Simulation summary

Zn3S2Se (#186); PBEsol; volume per atom: 20.3 Å³ per atom
LiGaO2 (#123); LDA; volume per atom: 8.0 Å³ per atom; vs experimental value: LiGaO2 (Pna21): volume 10.75 Å³/atom (diffraction)
Hf3Zr2TiN6 (#12), under uniaxial strain of +2.4% in the [001] direction; r2SCAN; volume per atom: 11.6 Å³ per atom
KYS2 (#166), under uniaxial strain of +1.5% in the [11-20] direction; WC; volume per atom: 25.3 Å³ per atom; vs experimental value: unstrained KYS2 (R-3m): volume 25.54 Å³/atom (293 K, diffraction)
TaSbO5 (#107), under an applied pressure of 4 GPa; PBEsol; volume per atom: 18.0 Å³ per atom
Al4HfZrC5 (R3m); PET-MAD-S 1.6 (machine-learned potential); volume per atom: 11.9 Å³ per atom
MnCo4Ni3 (#115); MEAM (force field); volume per atom: 11.2 Å³ per atom
ScInO3 (#194), under an applied pressure of 9 GPa; PBE; volume per atom: 12.6 Å³ per atom
MoReS2Se2 (P-6m2), -1% uniaxial strain along [1-100]; PBE+D3(BJ); volume per atom: 17.9 Å³ per atom
MgCd2Zn3O6 (#156); MACE-MPA-0 (machine-learned potential); volume per atom: 13.8 Å³ per atom
Sb3N5 (#63); SevenNet-l3i5 (machine-learned potential); volume per atom: 14.1 Å³ per atom
ordered Mg0.5Cd0.25Zn0.25O (#12), ε_biax = +1% in the (100) plane; r2SCAN; volume per atom: 10.6 Å³ per atom
Li2MnCoP2 (#115); PBE+rVV10L; volume per atom: 13.3 Å³ per atom
ordered PbHf0.5Ti0.5O3 (#123); PBE; volume per atom: 13.5 Å³ per atom
Cu2HN (#160); PBE; volume per atom: 10.0 Å³ per atom
Hf2Ge (#140), ε_biax = +3% in the (100) plane; PBEsol; volume per atom: 19.5 Å³ per atom